Simulation summary

| Formula | Space group | System | Method | Remark | Result | observed |
|---|---|---|---|---|---|---|
| NpNi2Sn2 | I4/mmm, No. 139 | - | DFT (r2SCAN) | - | calculated band gap 0.00 eV | - |
| Heusler MnCo2Si | Fm-3m | +2% biaxial strain in the (111) plane | DFT (LDA) | doubtful: the smearing may have much effect on the result | net magnetic moment 1.25 μB/atom | unstrained MnCo2Si (L2_1 full Heusler, Fm-3m): saturation moment per atom = 1.268 μB (4 K, neutron diffraction) |
| HfZr7C4O | R3m, No. 160 | - | DFT-PBEsol | - | formation energy -1.12 eV/atom | - |
| BAl4NAs4 | Imm2, No. 44 | - | SevenNet-0 (machine-learned potential) | without LO-TO splitting | highest zone-center phonon frequency 634 cm-1 | - |
| Cs2Cu2Cd2Se3S | Cm | +0.75% uniaxial strain along [100] | SevenNet-l3i5 (machine-learned potential) | - | volume 30.8 Å³/atom | - |
| aluminium selenide | Pna21, No. 33 | - | hybrid DFT (HSE06) | - | calculated band gap 1.87 eV | Al2Se3 (α): band gap = 3.1 eV |
| n-decane (C10H22) | - | - | rVV10 | doubtful | hole mass (harmonic mean over directions) 2.502 m_e | - |
| Y4Sb3S | Pmm2, No. 25 | - | DFT (r2SCAN) | - | volume 28.7 Å³/atom | - |
| Zr3Pt2NiGe3 | P3m1, No. 156 | at the lattice parameters of Ti3Pt2NiGe3 | r2SCAN-L | - | mean electron effective mass 1.16 m_e | - |
| fcc argon | Fm-3m, No. 225 | pressurized to 3 GPa | DFT (LDA) | - | mean electron effective mass 0.49 m_e | Ar (solid, Fm-3m) at ambient pressure: electron mass = 0.5 m_e (from Wannier series of Xe impurity, impurity exciton spectra) |
| Ta5Ag3 | C2/m, No. 12 | - | DFT-PBEsol | - | density of states within about 0.2 eV of the Fermi level 0.846 states/eV per atom | - |
| Yb2AgAuIn4 | Amm2, No. 38 | under uniaxial strain of +3% in the [010] direction | DFT (r2SCAN) | doubtful: the average over energy may be far from the value at the Fermi level itself, and can even change the other way | density of states within about 0.2 eV of the Fermi level 2.250 states/eV per atom | - |
| Pb5SnS3Te3 | P3m1, No. 156 | - | B3LYP | - | calculated band gap 1.18 eV | - |
| CoN | F-43m | -1% biaxial strain in the (110) plane | CHGNet 0.3.0 (machine-learned potential) | - | energy relative to the unstrained cell -0.194 meV/atom; mean in-plane stress, positive in tension -0.038 GPa | - |
| ZnSiS | P3m1, No. 156 | at the lattice parameters of HgSiS | r2SCAN+rVV10 | - | calculated band gap 0.48 eV | - |
| PbTaNO2 | P4/mmm, No. 123 | at the lattice parameters of BaTaNO2 | LDA (VWN) | - | calculated smallest direct gap 0.658 eV | - |
| Mg2AlO4 | I4/mmm, No. 139 | - | DFT (r2SCAN) | - | formation energy -2.53 eV/atom | - |
| InAl2P2As | P3m1, No. 156 | at the lattice parameters of GaAl2P2As | MVS | - | calculated band gap 1.32 eV | - |
| Fe2WCSn | P4/mmm, No. 123 | - | hybrid DFT (HSE06) | - | transverse speed of sound in a polycrystal 3.130 km/s; elastic Debye temperature 433.1 K | - |
| BaSrNi2Sn2 | Cm, No. 8 | - | PET-MAD-S 1.6 (machine-learned potential) | - | volume 26.6 Å³/atom | - |
| CdIn2SiO6 | R3 | R3 order with 62% unlike pairs | DFT (r2SCAN) | - | energy relative to the R-3 order -7.081 meV/atom | - |
| CH7Ga3O | P-1, No. 2 | - | r2SCAN+D3(BJ) | doubtful | mean electron effective mass 3.26 m_e | - |
| SrCaMg4O6 | C2/m | +0.5% biaxial strain in the (001) plane | DFT-PBEsol | - | energy relative to the unstrained cell 0.420 meV/atom; mean in-plane stress, positive in tension 1.358 GPa | - |
| ZnCdAs8 | P-1, No. 2 | - | PET-MAD-S 1.6 (machine-learned potential) | - | volume 23.2 Å³/atom | - |